| Compound | Space group | System | measured | Theory | Remark | Result |
|---|---|---|---|---|---|---|
| GeNb₃Te₆ | Pnma | - | - | r2SCAN+rVV10 | the magnetic order is undecided | largest atom-resolved magnetic moment 0.18 Bohr magnetons; μ_0M 0.00 T; spin polarization ratio at the Fermi energy (absolute value) 0.00 %; energy of the lowest non-ferromagnetic order relative to the ferromagnetic state -3 meV per magnetic atom |
| ZrHg₃Mg₈S₁₂ | P1 | - | - | r2SCAN | - | theoretical band-gap energy 1.1 eV |
| FeZrP | Pnma | (013) face, no spin | - | PBEsol | - | work function φ 3.9 eV |
| Nb₁₂FeBi₃O₃₆ | P1 | - | - | r2SCAN | - | E_f -2.6 eV/atom |
| SmCsGeS₄ | P2₁2₁2₁ | - | - | HSE06 | 4f levels left out | theoretical band-gap energy 3.5 eV |
| BiRb₄AsI₁₀O₃₀ | C2 | - | - | r2SCANh | - | theoretical band-gap energy 4.2 eV |
| Ni₅Sc | P6/mmm | (10-10) face | - | BEEF-vdW, on RPBE's structures | - | energy of adsorption E_ad of hydrogen at the BEEF-vdW level -0.69 eV; energy of adsorption E_ad of sulfur at the BEEF-vdW level -3.11 eV; BEEF-vdW adsorption energy difference (H minus S) 2.42 eV |
| ZnZrNb2O8 | P2 | - | - | r2SCAN | - | V/N 12 Å³/atom |
| SnAg₃Ca₄ | Pm | - | - | r2SCAN | - | net magnetization 0.0 μB per atom |
| Mn₃B₂ | P4/mbm | (201) face | - | r2SCAN | - | r²SCAN adsorption energy of H -0.69 eV; r²SCAN adsorption energy of N -1.21 eV; r²SCAN adsorption energy difference ΔE_H* − ΔE_N* 0.513 eV |
| tetragonal BaTiO3 | P4mm | - | formation enthalpy -1660 kJ/mol (298 K, Barin's thermochemical tables) | r2SCAN+rVV10 | - | E_f -3.5 eV/atom |
| β-strontium aluminate | P6₃ | start: r²SCAN | SrAl2O4 (P21): optical gap 6.5 eV (onset of fundamental absorption in VUV spectra) | GW (G0W0 from r2SCAN) | - | theoretical band-gap energy 7.2 eV |
| Mg₃Te₂Se | Cc | Li interstitial defect | - | the study of a defect (r2SCAN+rVV10, against HSE06's band edges) | - | formation energy of the defect with the Fermi level at mid-gap, under growth conditions that favour it -0.18 eV; interstitial formation energy at mid-gap (elemental reference) -0.91 eV |
| Ga₂MgTh₂ | P4/mbm | (201) face | - | r2SCAN | - | E_surf 1.3 J/m² |
| ZnCuYAs₂ | P3m1 | - | - | r2SCAN+rVV10 | - | net magnetization 0.0 μB per atom |
| Be₂AuTi₂ | P4/mbm | (301) face | - | PBEsol | - | E_surf 2.5 J/m² |